DFT results

At the PBE0+D3(BJ) level, Ta2O5 (Cmmm) shows a computed smallest direct gap of 4.911 eV. As measured, Ta2O5 (Amm2) has a band gap of 4.0 eV (powder, diffuse reflectance).
At the r²SCAN level, Hf₅P₅O₂ (#12) shows a density of states within about 0.4 eV of the Fermi level of 0.170 states/eV per atom.
According to MACE-MPA-0 (machine-learned potential), RuNiGeSi (#6) has a formation energy of -0.42 eV per atom.
According to r²SCAN, MoPt (#123) has a density of states within about 0.2 eV of the Fermi level of 0.863 states/eV per atom and a mean Fermi velocity of 4.539 10⁵ m/s.
According to LDA, ZrMoN₂ (#164) (+1% (11-20) biaxial strain) has a density of states within about 0.2 eV of the Fermi level of 0.310 states/eV per atom, an energy relative to the unstrained cell of 4.344 meV/atom and a mean in-plane stress, positive in tension of 6.520 GPa.
At the GGA-PBEsol level, NiAl₂ (#139) (applied [001]–[100] shear of +6.75%) shows a mean distance to the nearest neighbour of 2.486 Å, a shortest distance from Al to its first shell of neighbours of 2.486 Å and a longest distance from Al to its first shell of neighbours of 2.728 Å.
At the LDA level, Bi₂Te₃ (#166) (+0.8% (0001) biaxial strain) (remark: without LO-TO splitting) shows a highest zone-center phonon frequency of 139 cm⁻¹. In experiments on unstrained Bi2Te3 (R-3m), the highest zone-centre phonon is 134 cm⁻¹ (single crystal, 298 K, A1g Raman mode, bulk, Raman spectroscopy).
At the MACE-MPA-0 (machine-learned potential) level, Bi₃AlO₆ (#146) (remark: without LO-TO splitting) shows a highest zone-center phonon frequency of 586 cm⁻¹.